Calculated properties

Calculations on La2InTe (Pmmm) with SCAN+rVV10 yield a volume of 34 Å³ per atom.

With MACE-MPA-0 (machine-learned potential), we obtain for CrPd5Te (P4/mmm) (at 16 GPa) a volume of 16 Å³ per atom.

With r2SCAN, we obtain for In2Ga2PAs3 (Cc) (P1-type order, 58% pairs of dissimilar atoms) a volume of 25 Å³ per atom.

Calculations on C2N2Se (Cmce) (P = 4 GPa) with r2SCAN+rVV10 yield a volume of 16 Å³ per atom. In the lab, C2N2Se (Pbca) at ambient pressure shows a volume of 18.94 Å³/atom (200 K, diffraction).

With GFN1-xTB (tight binding), we obtain for Al8P5As3 (Pm) a volume of 21 Å³ per atom.

With r2SCAN, we obtain for MnNi2In3 (P4/mmm) (P = 3 GPa) a volume of 16 Å³ per atom.

Calculations on SrC2 (C2/m) with PBEsol yield a volume of 19 Å³ per atom. Experiment gives SrC2 (I4/mmm) a volume of 19.09 Å³/atom (diffraction).

With vdW-DF3-opt2, we obtain for zinc-blende BeS (F-43m) (-1% biaxial strain in the (001) plane) a volume of 14 Å³ per atom.

Calculations on WIr5 (Amm2) (biaxial ε∥ = -1.2%, (100) plane) with r2SCAN yield a volume of 14 Å³ per atom.

Calculations on CaCrO4 (Imma) with PBEsol yield a volume of 14 Å³ per atom. In the lab, CaCrO4 (I41/amd) shows a volume of 13.89 Å³/atom (diffraction).

With PET-MAD-S 1.6 (machine-learned potential), we obtain for LiAgScAlSe4 (Aem2) a volume of 26 Å³ per atom.

With HSE06, we obtain for RbTlSc2Se4 (P-6m2) a volume of 27 Å³ per atom.